Simulation summary

r2SCAN predicts that W2MoS9 (Cmmm) (at 2 GPa) has a density of states within about 0.4 eV of the Fermi level of 0.545 states/eV per atom. PBEsol predicts that HfZr5C3N3 (Cm) has a density of states within about 0.4 eV of the Fermi level of 0.239 states/eV per atom. PBE+D3(BJ) gives WReS2Te2 (Pm) a density of states within about 0.4 eV of the Fermi level of 0.204 states/eV per atom. LAK predicts that SnReS2Te2 (Pmn21) has a density of states within about 0.4 eV of the Fermi level of 0.413 states/eV per atom. MS2 predicts that Ti5Nb2N7 (C2/m) (ordered, space group C2/m, 48% unlike pairs) has a density of states within about 0.4 eV of the Fermi level of 0.424 states/eV per atom. rev-vdW-DF2 predicts that CoNi4Si10 (R-3m) (+1.5% axial strain in the [0001] direction) has a density of states within about 0.4 eV of the Fermi level of 0.249 states/eV per atom. WC predicts that NbW3Se6Te2 (Pm) (-0.8% axial strain in the [010] direction) (remark: doubtful) has a density of states within about 0.4 eV of the Fermi level of 0.285 states/eV per atom. AM05 predicts that MnSe (manganese selenide) (F-43m) (spin polarization neglected) (remark: doubtful) has a density of states within about 0.4 eV of the Fermi level of 1.314 states/eV per atom. PBE predicts that Si2CGe (P3m1) has a density of states within about 0.4 eV of the Fermi level of 0.190 states/eV per atom. PBEsol+D3(BJ) gives ordered SnTe1.5S0.5 (Cm) (biaxial ε_∥ = +3%, (010) plane) a density of states within about 0.4 eV of the Fermi level of 0.412 states/eV per atom. r2SCAN predicts that magnetite (iron(II,III) oxide) (Fd-3m) has a density of states within about 0.4 eV of the Fermi level of 0.427 states/eV per atom, a spin polarisation near the Fermi level of -79.52 % and a largest spin moment on one atom of 3.786 μB. In the lab, Fe3O4 (Fd-3m) shows an ordered moment of 3.6 μB (single crystal, for Fe, 298 K, B (octahedral) site, possibly 1.2% Ti, room temperature uncertain). PBEsol gives Zr2GeSiS8 (Pmmm) a density of states within about 0.4 eV of the Fermi level of 0.237 states/eV per atom. PBE predicts that Ir3Ni3Cd8 (C2/m) (biaxial ε_∥ = +2.4%, (010) plane) has a density of states within about 0.4 eV of the Fermi level of 0.773 states/eV per atom and a mean in-plane stress, positive in tension of 2.703 GPa. GFN1-xTB (tight binding) predicts that ordered NbS1.5Se0.5 (P-6m2) (ordered, space group P3m1, 15% unlike pairs) has a density of states within about 0.4 eV of the Fermi level of 1.023 states/eV per atom and an energy relative to the P3m1 order with 20% unlike pairs of -16.25 meV/atom. PBEsol predicts that Ta4NbCr3C4 (Pm) (applied [001]–[010] shear of +3.6%) has a density of states within about 0.4 eV of the Fermi level of 0.549 states/eV per atom, an energy relative to the unstrained cell of 8.369 meV/atom and a shear stress of 6.120 GPa. PBEsol+U predicts that Cu2TiO4 (Fd-3m) (at 10 GPa) has a density of states within about 0.4 eV of the Fermi level of 0.548 states/eV per atom, a spin polarisation near the Fermi level of -99.25 % and a largest spin moment on one atom of 0.608 μB. LDA gives NbTiAlC (P-3m1) a density of states within about 0.4 eV of the Fermi level of 0.343 states/eV per atom. PBE gives MgAgN (Pnma) (+1.6% uniaxial strain along [100], other dimensions held) a density of states within about 0.4 eV of the Fermi level of 0.168 states/eV per atom. PBE gives In5AlAs6 (Immm) a density of states within about 0.4 eV of the Fermi level of 0.417 states/eV per atom. LDA predicts that Ti3C2Al MAX phase has a density of states within about 0.4 eV of the Fermi level of 0.314 states/eV per atom. PBEsol gives Ni4Ag5Sn3 (P3m1) (at 1.5 GPa) a density of states within about 0.4 eV of the Fermi level of 0.518 states/eV per atom. r2SCAN gives HfNbV2O8 (P2) a density of states within about 0.4 eV of the Fermi level of 0.318 states/eV per atom, a spin polarisation near the Fermi level of 99.98 % and a largest spin moment on one atom of 1.273 μB. LDA gives ordered Bi2Se0.75Te0.25 (P3m1) a density of states within about 0.4 eV of the Fermi level of 0.489 states/eV per atom. WC predicts that Fe7Co5Ni2 (P2/m) (+2% biaxial strain in the (001) plane) has a density of states within about 0.4 eV of the Fermi level of 0.924 states/eV per atom, a spin polarisation near the Fermi level of -62.58 % and a largest spin moment on one atom of 2.747 μB. PBEsol predicts that ordered FeAs0.5Sb0.5 (Amm2) (biaxial ε_∥ = +1%, (001) plane) has a density of states within about 0.4 eV of the Fermi level of 0.984 states/eV per atom, a spin polarisation near the Fermi level of -39.34 %, a largest spin moment on one atom of 1.250 μB, an energy relative to the unstrained cell of 2.226 meV/atom and a mean in-plane stress, positive in tension of 2.162 GPa. revPBE predicts that PtFeNi2 (Pmmm) (remark: not the ground state) has a density of states within about 0.4 eV of the Fermi level of 1.346 states/eV per atom and a largest spin moment on one atom of 2.786 μB. PBE gives SnTaSe4 (P-3m1) (remark: doubtful) a density of states within about 0.4 eV of the Fermi level of 0.553 states/eV per atom. PBE gives ordered Hf0.25Zr0.75Se2 (Cmmm) a density of states within about 0.4 eV of the Fermi level of 0.412 states/eV per atom. PBE gives FeNi3B3 (Cc) (biaxial ε_∥ = +0.8%, (001) plane) a density of states within about 0.4 eV of the Fermi level of 0.587 states/eV per atom, a spin polarisation near the Fermi level of -18.45 %, a largest spin moment on one atom of 1.254 μB, an energy relative to the unstrained cell of 1.450 meV/atom and a mean in-plane stress, positive in tension of 3.409 GPa. LAK predicts that spinel FeCr2S4 (Fd-3m) (at 5 GPa) has a density of states within about 0.4 eV of the Fermi level of 0.384 states/eV per atom, a spin polarisation near the Fermi level of 99.90 % and a largest spin moment on one atom of 3.448 μB. Experimentally, FeCr2S4 (Fd-3m) has an ordered moment of 4.2 μB (for Fe, at 4.2 K, by neutron diffraction, on a powder). r2SCAN predicts that Hf3Nb4C3N4 (Cm) ([010] axis strained by +1%, remaining dimensions unchanged) has a density of states within about 0.4 eV of the Fermi level of 0.316 states/eV per atom, an energy relative to the unstrained cell of 1.730 meV/atom and a uniaxial stress, positive in tension of 5.065 GPa. r2SCAN predicts that HfTiTa2Si8 (Pm) has a density of states within about 0.4 eV of the Fermi level of 0.382 states/eV per atom.